Computed values

MACE-MPA-0 (machine-learned potential) gives NbBiSr2O6 (P4/mmm, tetragonal) (remark: without LO-TO splitting) a highest phonon wavenumber at q = 0 (without LO–TO splitting) of 680 cm⁻¹.
SevenNet-0 (machine-learned potential) predicts that Zn3S2Se (P3m1) (at 3 GPa) (remark: without LO-TO splitting) has a highest phonon wavenumber at q = 0 (without LO–TO splitting) of 302 cm⁻¹.
DFT-PBEsol predicts that ordered Ga0.5Al0.5P0.5As0.5 (Pmm2, orthorhombic) (-2.4% uniaxial strain along [010]) (remark: without LO-TO splitting) has a highest phonon wavenumber at q = 0 (without LO–TO splitting) of 431 cm⁻¹.
vdW-DF-cx gives Li2PbSn (P4/mmm) (-3% uniaxial strain along [110]) (remark: without LO-TO splitting) a highest phonon wavenumber at q = 0 (without LO–TO splitting) of 284 cm⁻¹.
PET-OMat-S (machine-learned potential) predicts that half-Heusler CoTiAs (F-43m, cubic) (remark: without LO-TO splitting) has a highest phonon wavenumber at q = 0 (without LO–TO splitting) of 274 cm⁻¹.
Tersoff (force field) gives ordered Ge0.9Si0.1 (I-4m2, tetragonal) (+3.6% shear strain between [001] and [100]) (remark: without LO-TO splitting) a highest phonon wavenumber at q = 0 (without LO–TO splitting) of 435 cm⁻¹.
PET-OMat-S (machine-learned potential) predicts that Co2NCl (P-4m2) (remark: without LO-TO splitting) has a highest phonon wavenumber at q = 0 (without LO–TO splitting) of 709 cm⁻¹.
DFT-PBEsol gives Al2NP (P3m1, trigonal) (remark: without LO-TO splitting) a highest phonon wavenumber at q = 0 (without LO–TO splitting) of 642 cm⁻¹.
PBE+D3(BJ) gives ordered In0.5Ga0.5S (P-6m2, hexagonal) (remark: without LO-TO splitting) a highest phonon wavenumber at q = 0 (without LO–TO splitting) of 333 cm⁻¹.
DFT-PBEsol predicts that beta-MnNi (on the lattice of NiAl) (remark: without LO-TO splitting) has a highest phonon wavenumber at q = 0 (without LO–TO splitting) of 261 cm⁻¹.
DFT-r2SCAN gives Co2Sr (Fd-3m, cubic) (on the lattice of SrRh2) (remark: without LO-TO splitting) a highest phonon wavenumber at q = 0 (without LO–TO splitting) of 187 cm⁻¹.
PET-MAD-S 1.6+D3(BJ) (machine-learned potential) predicts that ordered Mg0.375Cd0.625Te (Pm, monoclinic) (remark: without LO-TO splitting) has a highest phonon wavenumber at q = 0 (without LO–TO splitting) of 278 cm⁻¹.
GFN1-xTB (tight binding) gives Ga2BeO4 (P21/m, monoclinic) (remark: without LO-TO splitting) a highest phonon wavenumber at q = 0 (without LO–TO splitting) of 681 cm⁻¹.
rVV10 gives ordered W0.25Mo0.75Te2 (Pmm2, orthorhombic) (remark: without LO-TO splitting) a highest phonon wavenumber at q = 0 (without LO–TO splitting) of 272 cm⁻¹.
SevenNet-0 (machine-learned potential) gives GaAlN2 (P3m1) (+2% biaxial strain in the (11-20) plane, other dimensions held) (remark: without LO-TO splitting) a highest phonon wavenumber at q = 0 (without LO–TO splitting) of 637 cm⁻¹.
DFT-r2SCAN gives WK2O4 (C2/m, monoclinic) (+1.6% biaxial strain in the (001) plane) (remark: without LO-TO splitting) a highest phonon wavenumber at q = 0 (without LO–TO splitting) of 938 cm⁻¹. In the lab, unstrained WK2O4 (C2/m) shows a highest zone-centre phonon of 927 cm⁻¹ (powder, Raman spectroscopy).
PET-MAD-S 1.6 (machine-learned potential) predicts that BiCa2Cl (P3m1, trigonal) (remark: without LO-TO splitting) has a highest phonon wavenumber at q = 0 (without LO–TO splitting) of 233 cm⁻¹.
DFT-r2SCAN predicts that CdHgSTe (P3m1) (+1.6% biaxial strain in the (0001) plane, other dimensions held) (remark: without LO-TO splitting) has a highest phonon wavenumber at q = 0 (without LO–TO splitting) of 246 cm⁻¹.
PET-OMAD-S (machine-learned potential) predicts that B2 W0.5Mo0.5 (-1.5% uniaxial strain along [111]) (remark: without LO-TO splitting) has a highest phonon wavenumber at q = 0 (without LO–TO splitting) of 189 cm⁻¹.
DFT-PBEsol gives ordered NaSbTe0.5Se1.5 (Pm, monoclinic) (-2% biaxial strain in the (001) plane) (remark: without LO-TO splitting) a highest phonon wavenumber at q = 0 (without LO–TO splitting) of 196 cm⁻¹.
MACE-MPA-0 (machine-learned potential) predicts that Al4B4P5As3 (P3m1, trigonal) (remark: without LO-TO splitting) has a highest phonon wavenumber at q = 0 (without LO–TO splitting) of 603 cm⁻¹.
SevenNet-l3i5 (machine-learned potential) predicts that ordered PdNiGe0.5Si0.5 (P-6, hexagonal) (remark: without LO-TO splitting) has a highest phonon wavenumber at q = 0 (without LO–TO splitting) of 369 cm⁻¹.
LDA+U predicts that cuprite Cu2O (+1.5% uniaxial strain along [001], other dimensions held) (remark: without LO-TO splitting) has a highest phonon wavenumber at q = 0 (without LO–TO splitting) of 672 cm⁻¹. As measured, unstrained Cu2O (cuprite, Pn-3m) has a highest zone-centre phonon of 605 cm⁻¹ (single crystal, infrared reflectance with Kramers-Kronig transformation).
PET-MAD-S 1.6 (machine-learned potential) predicts that In4NPAs2 (P-42m) (remark: without LO-TO splitting) has a highest phonon wavenumber at q = 0 (without LO–TO splitting) of 424 cm⁻¹.